First-principles data

crystal; symmetry; case; experiment; theory; remark; result
orthorhombic PdAuBi8; No. 21; -; -; PET-OMat-S (machine-learned potential); -; formation energy -0.02 eV per atom
cubic Pt; No. 225; -; volume 15.09 Å³/atom (diffraction); AM05; -; volume 14.9 Å³ per atom
HfTiN2; P4/mmm; -; -; SevenNet-0 (machine-learned potential); -; formation energy -1.78 eV per atom
rhombohedral InScZnO4; No. 160; +2% uniaxial strain along [11-20], other dimensions held; -; LDA; -; "hole mass (harmonic mean over directions) 2.033 m_e; energy relative to the unstrained cell 3.621 meV/atom; uniaxial stress, positive in tension 5.100 GPa"
TiHfCN; R3m; -; -; WC; -; volume 10.9 Å³ per atom
orthorhombic CoPtCu2Al8; No. 21; -; -; MACE-MPA-0 (machine-learned potential); without LO-TO splitting; highest zone-center phonon frequency 331 cm⁻¹
orthorhombic CdCuSSe; No. 25; -; -; MACE-MPA-0 (machine-learned potential); -; bulk modulus 54 GPa
rhombohedral AuNiS2; No. 166; on the lattice of AuCrS2; -; GGA-PBEsol; -; density of states within about 0.4 eV of the Fermi level 0.610 states/eV per atom
Mn3FeNi12; P4/mmm; +4.5% biaxial strain in the (001) plane, other dimensions held; -; LDA; -; net magnetic moment 1.14 μB per atom
zinc-blende GaAs; No. 216; -2% biaxial strain in the (001) plane; unstrained GaAs (cubic, F-43m): band gap 1.4 eV (298 K); PBE0@PBE; -; calculated band gap 1.55 eV
trigonal CsAu3O2; No. 164; -2.25% biaxial strain in the (10-10) plane, other dimensions held; -; HSE06@PBE; -; calculated smallest direct gap 2.801 eV
LiGaI4; -; sheet; -; MS2; -; ionization potential 6.12 eV
hexagonal MoSeTe; No. 187; -; -; PBE+D3(BJ); -; hole mass (harmonic mean over directions) 0.782 m_e
Ti; P6/mmm; -; Ti (phase not stated): Debye temperature 420 K (mostly from low-temperature calorimetry); GGA-PBE; -; elastic Debye temperature 469.6 K
orthorhombic Mg3Zn5O8; No. 44; +1.5% biaxial strain in the (010) plane, other dimensions held; -; LDA; -; calculated smallest direct gap 1.343 eV
monoclinic Ge2STe; No. 8; +2.4% uniaxial strain along [100], other dimensions held; -; GGA-PBEsol; -; mean electron effective mass 0.14 electron masses
hexagonal RbC8; No. 191; +2% biaxial strain in the (0001) plane; -; GGA-PBEsol; doubtful; strain normal to the (0001) plane -1.073 %
orthorhombic Sn2GeSiO8; No. 65; +1.5% uniaxial strain along [010]; -; GGA-PBEsol; -; "energy relative to the unstrained cell 2.819 meV/atom; uniaxial stress, positive in tension 6.150 GPa"
hexagonal ScFe3Mn3Sn6; No. 183; -0.75% biaxial strain in the (0001) plane; -; SevenNet-0 (machine-learned potential); -; volume 17.3 Å³ per atom
tetragonal ZrHf3O8; No. 115; on the lattice of ZrTi3O8; -; GGA-PBEsol; doubtful; hole mass (harmonic mean over directions) 0.940 m_e
orthorhombic Li5Cl4Br; No. 71; at 2.5 GPa; -; PBE0@PBE; -; calculated smallest direct gap 8.058 eV
rhombohedral CdSnSTe; No. 160; -; -; GGA-PBEsol; -; volume 25.0 Å³ per atom
monoclinic LuScSi2O7; No. 5; +3.6% biaxial strain in the (100) plane, other dimensions held; -; MACE-MPA-0 (machine-learned potential); -; "energy relative to the unstrained cell 31.30 meV/atom; mean in-plane stress, positive in tension 10.71 GPa"
cubic CO2; No. 227; -; CO2 (solid, Pa-3): refractive index 1.41 (at 589 nm); GGA-PBE; -; "lowest optical phonon at the zone centre (negative if imaginary) -411.3 cm⁻¹; mean electronic relative permittivity 2.963; long-wavelength refractive index (mean over directions) 1.721; birefringence (extraordinary less ordinary index) 0.000"
TaNbO5; Pmm2; -; -; GGA-PBE; -; volume 12.7 Å³ per atom
GaP; F-43m; on the lattice of GaAs; unstrained GaP (zinc blende, F-43m): band gap 2.26 eV (indirect); r²SCAN; -; calculated band gap 1.36 eV
ReNiBi; F-43m; -; -; rSCAN; -; "density of states within about 0.2 eV of the Fermi level 0.497 states/eV per atom; mean Fermi velocity 5.447 10⁵ m/s; spin polarisation near the Fermi level -12.63 %; largest spin moment on one atom 2.502 μB"
orthorhombic CoPd; No. 65; +2% uniaxial strain along [001]; -; MACE-MPA-0 (machine-learned potential); -; volume 13.4 Å³ per atom
rhombohedral ScSbSe2Te; No. 160; -; -; GW (G0W0 from PBE); -; calculated smallest direct gap 0.807 eV
tetragonal TaMoC2; No. 123; -; -; GGA-PBE; -; volume 10.7 Å³ per atom
VNb2GeSi5; I4mm; at 6 GPa; -; GGA-PBE; -; change in volume -3.383 %
monoclinic Zn4SSe3; No. 8; -; -; GGA-PBE; -; mean distance from the Zn site to its 4 nearest neighbours 2.454 Å